{"formula": "PbSbAsO6", "sg": "P312", "xc": "GGA-PBEsol", "C13 [GPa]": 63.51, "C33 [GPa]": 120.3, "C44 [GPa]": 42.81, "polycrystalline Poisson's ratio ν (Hill average)": 0.304, "longitudinal wave velocity of the polycrystalline aggregate [km/s]": 5.172, "transverse acoustic velocity vT in polycrystalline form [km/s]": 2.743}
{"formula": "tetragonal GeNb2C2Sn", "sg": "I-4m2, #119", "xc": "r²SCAN", "remark": "doubtful: it includes the strain energy of another functional's geometry", "ΔEf [eV atom⁻¹]": 0.60}
{"formula": "orthorhombic ZrTiTa2Hf4Ge4", "sg": "Pmm2, #25", "xc": "GGA-PBEsol", "ΔEf [eV atom⁻¹]": -0.39}
{"formula": "orthorhombic Cu2ZnPbS2Se2", "sg": "Fmm2, #42", "xc": "LDA", "ΔEf [eV atom⁻¹]": -0.31}
{"formula": "monoclinic C7H4Cl2O", "sg": "P2_1, #4", "case": "+3% biaxial strain in the (001) plane", "xc": "rVV10", "theoretical lowest direct band-gap energy E_dir [eV]": 2.603}
{"formula": "triclinic YBrClI", "sg": "P-1, #2", "xc": "r²SCAN+rVV10", "theoretical Eg [eV]": 2.95}
{"formula": "cubic Zn6NAsBi2", "sg": "Fm-3m, #225", "xc": "vdW-DF2", "V/N [Å³ per atom]": 22.5}
{"formula": "triclinic TeSe", "sg": "P1, #1", "case": "+0.5% uniaxial strain along [100]", "xc": "r²SCAN+D3(BJ)", "V/N [Å³ per atom]": 30.2}
{"formula": "orthorhombic Ag2Al", "sg": "Cmmm, #65", "case": "-1% uniaxial strain along [010]", "xc": "GGA-PBEsol", "V/N [Å³ per atom]": 16.1}
{"formula": "BaMg5Cd2", "sg": "Immm", "xc": "MACE-MPA-0 (machine-learned potential)", "remark": "without LO-TO splitting", "ω_max(Γ) [1/cm]": 233}
{"formula": "LiTaO3", "sg": "Cmmm", "xc": "AM05", "V/N [Å³ per atom]": 12.7, "observed": "LiTaO3 (R3c): volume = 10.56 Å³/atom (diffraction)"}
{"formula": "cubic perovskite BaNiO3", "sg": "Pm-3m", "case": "on the lattice of SrNiO3", "xc": "GGA-PBEsol", "remark": "doubtful", "magnetic moment per atom [μB/atom]": 0.24}